Calculated properties

At the r2SCAN+rVV10 level, the (11-20) AuThN surface in R-3m, rhombohedral shows a VBM depth below vacuum (semi-local functional) of 3.51 eV and an electron affinity at the semilocal level of 3.34 eV.
According to r2SCAN+rVV10, the (001) surface of TlBi(AsO4)2 in I-4 has a VBM depth below vacuum (semi-local functional) of 7.79 eV and an electron affinity at the semilocal level of 5.92 eV.
At the r2SCAN meta-GGA level, PrCoSi in P4/nmm (remark: 4f moments left out) shows a magnetization M of 0.00 μ_B/atom.
According to r2SCAN meta-GGA, Sc3InO in Pm-3m, cubic has a magnetization M of 0.00 μ_B/atom.
At the r2SCAN+rVV10 level, AgAuO2 in C2/m, monoclinic shows a magnetization M of 0.00 μ_B/atom.
At the DFT (PBE) level, MgPdAuIn in P4/nmm, tetragonal shows a magnetization M of 0.00 μ_B/atom.
According to r2SCAN+D4, the (010) GaTeBr surface in Pnnm, orthorhombic has an ionisation energy of 6.63 eV.
At the r2SCAN+rVV10 level, BaGa2SiTe6 in I222, orthorhombic shows a D_calc of 5.07 g cm⁻³, an energy above the convex hull of competing phases of 36 meV per atom and an energy of cohesion of 3.45 eV/atom.
At the r2SCAN meta-GGA level, CrIr in Pmma (no spin) shows a D_calc of 15.83 g cm⁻³, an energy of cohesion of 5.40 eV/atom and a DOS at the Fermi level of 0.82 per eV per atom.
According to HSE with 25% exact exchange (33% in cubic BN), Be-doped BAs (10^19.1 cm⁻³) grown at 900 °C with an anion share of 0.5 has a log10 of the hole concentration in cm⁻³ of 19.10, an EA − EV of 0.0488 eV, a log10 of the solubility limit in cm⁻³ of 19.02 and a solute supersaturation Δμ of 0.0357 eV.
According to r2SCAN+rVV10, ZrSnS3 in Pnma, orthorhombic has a volume of 24.0 Å³ per atom. Measurements on it find a volume of 23.63 Å³/atom (295 K, diffraction).
According to r2SCAN+rVV10, AlTe2 in R-3m, rhombohedral has a ΔEf of -0.27 eV/atom.
According to r2SCAN meta-GGA, the (011) AcAlSi surface in Imma, orthorhombic has a surface energy per unit area of 0.96 J m⁻².
According to HSE06 hybrid DFT, threefold-coordinated oxygen vacancy adjacent to Y in 4 nm HfO2 on 3.3 nm SiO2 has a binding energy E_bind of 0.747 eV.
According to r2SCAN meta-GGA, LiGa2Te4 in P-3m1, trigonal has a D_calc of 5.13 g cm⁻³, an energy above the convex hull of competing phases of 102 meV per atom, an energy of cohesion of 2.80 eV/atom and a DOS at the Fermi level of 0.42 per eV per atom.
According to r2SCAN meta-GGA, Hf10N13 in C2/m, monoclinic has a volume of 13.2 Å³ per atom.
According to PET-OMat, on slabs that it relaxed and DFT didn't, CsCl-type IrGa in Pm-3m (face: (1 0 0)) has a mean surface energy γ of the equilibrium morphology, with slab geometries optimised by an ML potential alone of 1.04 J m⁻², a surface area contribution of the main facet family to the equilibrium morphology (slabs optimised with an ML potential alone) of 96 %, a flatness of the Wulff construction from ML-relaxed slabs without DFT relaxation of 1, an elongation ratio of the Wulff construction (ML-potential-relaxed slabs, no DFT relaxation) of 1, a sphericity Ψ of the Wulff construction from MLIP-relaxed slabs without DFT relaxation of 0.91 and a fraction of the equilibrium crystal shape covered by {100} facets, from slabs relaxed only with a machine-learned potential of 4 %.
At the r2SCAN+rVV10 level, the (001) Th2Co2Bi surface in Pmmn, orthorhombic (spin-paired calculation) shows a surface energy per unit area of 0.24 J m⁻².
According to r2SCAN+rVV10, B19 VPt in Pmma has a maximum magnetic moment on an individual atom of 1.35 μ_B, a saturation magnetization of 0.00 T, a magnitude of the spin polarization at the Fermi level of 0.0 % and a ferromagnetic stabilization energy relative to the lowest competing magnetic order of -104 meV per magnetic atom.
At the DFT (PBE) level, PdCu4 in P213, cubic shows a D_calc of 9.05 g cm⁻³, an energy above the convex hull of competing phases of 94 meV per atom, an energy of cohesion of 3.55 eV/atom and a DOS at the Fermi level of 0.29 per eV per atom.
According to HSE06 hybrid DFT, Au2ICl in Cmme, orthorhombic has a theoretical E_gap of 2.33 eV.
At the band alignment in G0W0 (on r2SCAN's bands) level, the (111) facet of potassium hexachloroplumbate(IV) in Fm-3m, cubic shows a G0W0 ionization potential of 8.92 eV and a G0W0 electron affinity of the most stable surface of 5.53 eV.
According to r2SCAN meta-GGA, CaLa2PtGe2 in Pnma, orthorhombic (spin-paired calculation) has a volume of 26.5 Å³ per atom.
At the r2SCAN meta-GGA level, delta-Ni2Al3 in P-3m1, trigonal shows a ΔEf of -0.64 eV/atom. Experiment gives it a formation enthalpy of -282.6 kJ/mol (δ).
According to VASP (PBE), Ga3InAs4 on Ge at +0.7% strain, cation first (remark: positive if it keeps its carrier in the second material) has a conduction band edge offset of -0.324 eV.
According to r2SCAN meta-GGA, CsYCdSe3 in Cmcm has a D_calc of 4.93 g cm⁻³, an energy above the convex hull of competing phases of -6 meV per atom and an energy of cohesion of 3.86 eV/atom. In experiments on it, the density is 5.114 g/cm³ (orthorhombic, 153 K, calculated from X-ray cell).
According to HSE06, with the vacuum from r2SCAN+rVV10, the (110) surface of CsLiWO4 in F-43m (against: GaAs) has a HSE06-calculated ionization energy (IE) of 8.31 eV and a depth of the HSE06 conduction band minimum below the vacuum level of 2.38 eV.
According to r2SCAN+rVV10, SrLaSbTe in P4/mmm, tetragonal has a D_calc of 5.53 g cm⁻³, an energy above the convex hull of competing phases of 47 meV per atom and an energy of cohesion of 4.60 eV/atom.
According to DFT (PBE), Sr3PO4N in Fmm2, orthorhombic (compare: mixture) has a volume per atom (PBE) of 14.70 Å³ per atom and a formation energy ΔEf at the Perdew–Burke–Ernzerhof level of -2.420 eV/atom.
At the r2SCAN+rVV10 level, CsRaBaPt in P3m1, trigonal shows a magnetization M of 0.10 μ_B/atom.
At the drift-diffusion with HSE06 capture coefficients and PBE+U band edges corrected to HSE06 level, the Hg center in 1e18 cm⁻³ doped Ga16In20N36 of thickness 1000 nm shows an open circuit voltage (Voc) of 1.08 V.
According to our DFT code (PBE-D4), Zr in siliceous MER zeolite containing 0 Ge has a H2O binding energy of 80.6 kJ mol⁻¹, a CH3CN binding energy of 97.6 kJ mol⁻¹, a D_calc of 1.84 g cm⁻³ and a pore-limiting diameter (PLD) of 2.5 Å.